RbKPdBr4 in Pmmm, No. 47; PBEsol+DMFT; largest lasting moment of a d shell in the paramagnet: 0.000 μB; largest instantaneous moment of a d shell: 0.799 μB
Pd4CuGaP in P4/mmm; DFT (PBEsol); phonon-limited resistivity at 300 K: 12 μΩ cm
4H-carborundum, at 15 GPa; mBJ; theoretical band gap: 3.2 eV; vs experiment: SiC (4H, P63mc) at ambient pressure: band gap = 3.27 eV (298 K)
MoV2C2 in R-3m, No. 166; r2SCAN+rVV10+SOC; energy of formation: -0.4 eV/atom
tantalum monoboride in Cmcm, No. 63, +0.75% uniaxial strain along [001]; hybrid DFT (HSE06); theoretical band gap: 0.0 eV; vs experiment: unstrained TaB (Cmcm): band gap = 0 eV (a metal, no gap)
cuprous nitrate in R-3c, No. 167; TASK; hole mass (harmonic mean over directions): 3.474 m_e
cubic cadmium monosulfide in F-43m, No. 216; DFT-LDA; volume: 24 Å³/atom; vs experiment: volume = 24.81 Å³/atom (diffraction)
Sr2AgGa in Amm2, No. 38; DFT-LDA; density of states within about 0.2 eV of the Fermi level: 0.759 states/eV per atom; mean Fermi velocity: 3.913 10⁵ m/s; Drude plasma energy (mean over directions): 3.792 eV; resistivity times mean free path, ρλ (mean over directions): 16.96 10⁻¹⁶ Ω m²
Nb3Pd2 in I4/mmm, No. 139, +3% biaxial strain in the (001) plane; DFT (r2SCAN); lattice constant a: 2.878 Å; lattice constant c: 20.66 Å; density: 9.540 g/cm³; mean distance to the nearest neighbour: 2.861 Å; shortest distance from Pd to its first shell of neighbours: 2.852 Å; longest distance from Pd to its first shell of neighbours: 2.878 Å; vs experiment: unstrained Nb0.6Pd0.4 (alloy, α-Mn type, I-43m): density = 10.2 g/cm³
CdInGa4 in I-4m2; vdW-DF-cx (remark: doubtful: the cell and its end members may not have kept one structure); energy of mixing from InGa2 and CdGa2 in the Fd-3m structure: 2.534 meV/atom
MnZnCo2Se4 in P-42m, No. 111; revTPSS; net moment: 1.2 μB/atom
ZnCd2Al2Se6 in P1; DFT (r2SCAN); mean electronic relative permittivity: 5.679; long-wavelength refractive index (mean over directions): 2.383